First-principles data

PbP2O6 (C2/m, monoclinic) was studied in HSE06 hybrid DFT, where its theoretical minimum direct band gap equals 6.044 eV and its hole effective mass (harmonic mean over directions) equals 1.902 m0.
Within HSE06 hybrid DFT, Cd3ZnSe4 (Amm2, orthorhombic) (shear strain of +1.2% between the [010] and [100] directions) is found to have a theoretical minimum direct band gap of 1.557 eV, an energy relative to the unstrained structure of 0.137 meV per atom and a shear stress of 0.134 GPa.
MgMoN2 (P63/mmc) (-4.5% biaxial strain in the (10-10) plane, other dimensions held) was studied in DSH, where its theoretical minimum direct band gap equals 2.160 eV.
Within HSE06 hybrid DFT, K2InGaH4 (Amm2, orthorhombic) is found to have a theoretical minimum direct band gap of 1.764 eV.
ZnAl2SnN4 (I-42m) was studied in HSE06 hybrid DFT, where its theoretical minimum direct band gap equals 2.921 eV, its hole effective mass (harmonic mean over directions) equals 0.508 m0, its VRH shear modulus G equals 97.14 GPa, its E_VRH equals 247.5 GPa, its elastic modulus C11 equals 253.4 GPa and its elastic modulus C12 equals 145.4 GPa.
Within HSE06 hybrid DFT, Cs2MgPbS4 (I-42m, tetragonal) is found to have a theoretical minimum direct band gap of 2.576 eV.
Within DFT-LDA, tellurium dioxide (Fdd2, orthorhombic) (at a pressure of 10 GPa) is found to have a theoretical minimum direct band gap of 3.744 eV. Experiment gives TeO2 (alpha-TeO2 (paratellurite), P41212) at ambient pressure a smallest direct gap of 3.79 eV (powder, diffuse reflectance spectroscopy).
FrNa2AsSe4 (I-42m) was studied in HSE06 hybrid DFT, where its theoretical minimum direct band gap equals 2.371 eV.
Na2CdCl4 (Cmmm, orthorhombic) (in the unit cell of Na2CdBr4) was studied in HSE06 hybrid DFT, where its theoretical minimum direct band gap equals 5.169 eV.
InAlN2 (P3m1, trigonal) was studied in DD-PBE0, where its theoretical minimum direct band gap equals 2.078 eV. Experiment gives Al0.5In0.5N (alloy, wurtzite, P63mc) an optical gap of 2.56 eV (film, sputtered on sapphire, degenerate n-type 10^20-10^21 cm-3, Burstein-Moss shifted).
CsNaCdSnS4 (I-4, tetragonal) was studied in HSE06 hybrid DFT, where its theoretical minimum direct band gap equals 2.956 eV.
Within DFT-LDA, K3LuTa2O8 (P-3m1) is found to have a theoretical minimum direct band gap of 4.168 eV.
Within HSE06 hybrid DFT, Li2TlAsSe4 (I-42m, tetragonal) (in the unit cell of Li2TlAsS4) is found to have a theoretical minimum direct band gap of 1.339 eV.
InGaAs2 (I-42d, tetragonal) was studied in r2SCAN meta-GGA, where its theoretical minimum direct band gap equals 0.451 eV. In the lab, Ga0.5In0.5As (alloy, F-43m) shows a band gap of 0.75 eV.
K2CdSiS4 (I-42m) was studied in WC, where its theoretical minimum direct band gap equals 2.933 eV.
Within evGW0@r2SCAN, Sc2InGaN4 (P3m1, trigonal) (+1.6% uniaxial deformation along [0001]) is found to have a theoretical minimum direct band gap of 2.485 eV.